Simulation summary

Q: What does revTPSS give for PbSiC2 (space group Pmm2, #25) (at 0.5 GPa)?
A: The electronic density of states near the Fermi level (within about 0.2 eV) is 0.301 states/eV per atom and the Fermi-surface average of vF is 8.250 10⁵ m/s.

Q: What does PBEsol give for Li2AgAl (space group F-43m, #216)?
A: The electronic density of states near the Fermi level (within about 0.2 eV) is 0.322 states/eV per atom, the Fermi-surface average of vF is 9.978 10⁵ m/s, the polycrystalline shear modulus in the Voigt-Reuss-Hill approximation is 30.68 GPa, the Young's modulus E in the Hill approximation is 77.86 GPa, the elastic stiffness c11 is 74.54 GPa and the elastic stiffness c12 is 46.96 GPa.

Task: estimate the PBEsol result for ZrZn3 (space group I4/mmm, #139).
Answer: electronic density of states near the Fermi level (within about 0.2 eV) 0.363 states/eV per atom

Task: estimate the LDA result for SnBiBr (space group P3m1) (remark: doubtful).
Answer: electronic density of states near the Fermi level (within about 0.2 eV) 0.441 states/eV per atom

Task: estimate the LDA result for YRu3Si2 (space group P6/mmm, #191).
Answer: electronic density of states near the Fermi level (within about 0.2 eV) 0.910 states/eV per atom

Q: What does r²SCAN give for MnCoPt3Ni3 (space group P-4m2, #115)?
A: The electronic density of states near the Fermi level (within about 0.2 eV) is 1.181 states/eV per atom, the spin polarisation near the Fermi level is 14.15 % and the maximum local spin moment is 3.609 μ_B.

Task: estimate the r²SCAN result for Li5TiNAs2 (space group P4/mmm, #123).
Answer: electronic density of states near the Fermi level (within about 0.2 eV) 0.105 states/eV per atom, polycrystalline shear modulus in the Voigt-Reuss-Hill approximation 52.79 GPa, Young's modulus E in the Hill approximation 125.0 GPa, elastic stiffness c11 110.8 GPa, elastic stiffness c12 39.05 GPa and elastic stiffness c13 21.63 GPa

Task: estimate the PBE+D3(BJ) result for PbSnAs2 (space group R3m) (on the lattice of PbSnP2).
Answer: electronic density of states near the Fermi level (within about 0.2 eV) 0.183 states/eV per atom and Fermi-surface average of vF 3.473 10⁵ m/s

Q: What does LDA give for RhAuPb4 (space group I422)?
A: The electronic density of states near the Fermi level (within about 0.2 eV) is 0.544 states/eV per atom.

Q: What does PBEsol give for CuS2 (space group Pnnm) (+1.5% uniaxial strain along [100])?
A: The electronic density of states near the Fermi level (within about 0.2 eV) is 0.442 states/eV per atom.

Task: estimate the PBE result for NaCoO2 (space group C2/m, #12).
Answer: electronic density of states near the Fermi level (within about 0.2 eV) 0.579 states/eV per atom, Fermi-surface average of vF 1.031 10⁵ m/s, spin polarisation near the Fermi level -95.10 % and maximum local spin moment 1.616 μ_B

Task: estimate the PBEsol result for AlCoPtNi (space group Pmmm, #47) (+2% uniaxial deformation along [001]).
Answer: electronic density of states near the Fermi level (within about 0.2 eV) 1.020 states/eV per atom, Fermi-surface average of vF 2.270 10⁵ m/s, spin polarisation near the Fermi level -66.16 %, maximum local spin moment 1.298 μ_B, E(ε) − E(0) 1.952 meV atom⁻¹ and longitudinal stress in uniaxial tension (+) or compression (−) 2.624 GPa

Experiment gives FeNi (alloy, Fm-3m) an ordered moment of 2.6 μB (for Fe, neutron diffuse scattering).
Q: What does PBEsol give for FeNi (space group R-3m, #166)?
A: The electronic density of states near the Fermi level (within about 0.2 eV) is 0.914 states/eV per atom, the Fermi-surface average of vF is 3.457 10⁵ m/s, the spin polarisation near the Fermi level is -45.16 % and the maximum local spin moment is 2.382 μ_B.

Q: What does TPSS give for HfTi3Si4 (space group Pm) (+3% biaxial strain in the (001) plane)?
A: The electronic density of states near the Fermi level (within about 0.2 eV) is 0.314 states/eV per atom.

Q: What does rSCAN give for Mo (space group Im-3m)?
A: The electronic density of states near the Fermi level (within about 0.2 eV) is 0.551 states/eV per atom and the Fermi-surface average of vF is 8.219 10⁵ m/s.

Q: What does WC give for TiMoS3 (space group P21/m) (-1.5% biaxial strain in the (001) plane)?
A: The electronic density of states near the Fermi level (within about 0.2 eV) is 0.357 states/eV per atom.

Task: estimate the PBEsol result for CoAl (space group R-3m, #166).
Answer: electronic density of states near the Fermi level (within about 0.2 eV) 0.897 states/eV per atom, Fermi-surface average of vF 3.481 10⁵ m/s, spin polarisation near the Fermi level -26.22 % and maximum local spin moment 0.632 μ_B

Task: estimate the PBE result for Ag3Ga3Sn2 (space group Pmm2, #25) (at 2 GPa).
Answer: electronic density of states near the Fermi level (within about 0.2 eV) 0.388 states/eV per atom

Q: What does PBE+D3 give for CsCl-type CaHg (remark: doubtful)?
A: The electronic density of states near the Fermi level (within about 0.2 eV) is 0.641 states/eV per atom and the Fermi-surface average of vF is 7.094 10⁵ m/s.

Q: What does PBEsol give for ZrSiCSn (space group P3m1, #156) (fixed GeSiCSn cell)?
A: The electronic density of states near the Fermi level (within about 0.2 eV) is 0.179 states/eV per atom.

Task: estimate the PBEsol result for TiLi3 (space group Pm-3m, #221).
Answer: electronic density of states near the Fermi level (within about 0.2 eV) 1.800 states/eV per atom and Fermi-surface average of vF 1.183 10⁵ m/s

Q: What does PBE give for TaNbC (space group P2/m, #10)?
A: The electronic density of states near the Fermi level (within about 0.2 eV) is 0.301 states/eV per atom.

Q: What does revPBE give for Sc6BSnSi (space group P-6)?
A: The electronic density of states near the Fermi level (within about 0.2 eV) is 1.544 states/eV per atom.

Task: estimate the rSCAN result for Mg6As3Bi (space group R-3m) (-0.75% biaxial strain in the (0001) plane).
Answer: electronic density of states near the Fermi level (within about 0.2 eV) 0.045 states/eV per atom

Q: What does LDA give for GeSn2C3 (space group P3m1, #156) (at 2 GPa)?
A: The electronic density of states near the Fermi level (within about 0.2 eV) is 0.253 states/eV per atom.

Q: What does r²SCAN give for Cd3BiNAs2 (space group P-6m2, #187) (at 1.5 GPa)?
A: The electronic density of states near the Fermi level (within about 0.2 eV) is 0.159 states/eV per atom.

In experiments on unstrained MnTe (NiAs type, P63/mmc), the ordered moment is 5 μB (for Mn).
Task: estimate the WC+SOC result for MnTe (space group P6_3/mmc, #194) (under biaxial strain of +1.5% in the (11-20) plane).
Answer: electronic density of states near the Fermi level (within about 0.2 eV) 0.343 states/eV per atom, Fermi-surface average of vF 3.013 10⁵ m/s and maximum local spin moment 3.825 μ_B

Q: What does PBEsol give for Pt5RuGe2Si (space group Pm, #6) (under biaxial strain of +2% in the (100) plane)?
A: The electronic density of states near the Fermi level (within about 0.2 eV) is 0.508 states/eV per atom.

Q: What does PBEsol give for Hf3TiC4 (space group Pm-3m, #221)?
A: The electronic density of states near the Fermi level (within about 0.2 eV) is 0.134 states/eV per atom, the polycrystalline shear modulus in the Voigt-Reuss-Hill approximation is 190.0 GPa, the Young's modulus E in the Hill approximation is 456.4 GPa, the elastic stiffness c11 is 545.1 GPa, the elastic stiffness c12 is 109.2 GPa and the elastic stiffness c44 is 173.4 GPa.

Task: estimate the PBE result for Ag3CdNiSe4 (space group P-43m) (+1% uniaxial strain along [001], other dimensions held).
Answer: electronic density of states near the Fermi level (within about 0.2 eV) 0.704 states/eV per atom, spin polarisation near the Fermi level 7.76 %, maximum local spin moment 0.675 μ_B, E(ε) − E(0) 0.274 meV atom⁻¹ and longitudinal stress in uniaxial tension (+) or compression (−) 0.469 GPa

Q: What does PBE give for B1 ZrN (+3% biaxial (001) strain at constant perpendicular cell length)?
A: The electronic density of states near the Fermi level (within about 0.2 eV) is 0.363 states/eV per atom, the Fermi-surface average of vF is 9.385 10⁵ m/s, the E(ε) − E(0) is 38.65 meV atom⁻¹ and the mean biaxial stress (tension positive) is 15.77 GPa.

Q: What does PBEsol give for Co3Fe5 (space group Cmm2) (at 12 GPa)?
A: The electronic density of states near the Fermi level (within about 0.2 eV) is 1.169 states/eV per atom, the spin polarisation near the Fermi level is -25.45 % and the maximum local spin moment is 2.410 μ_B.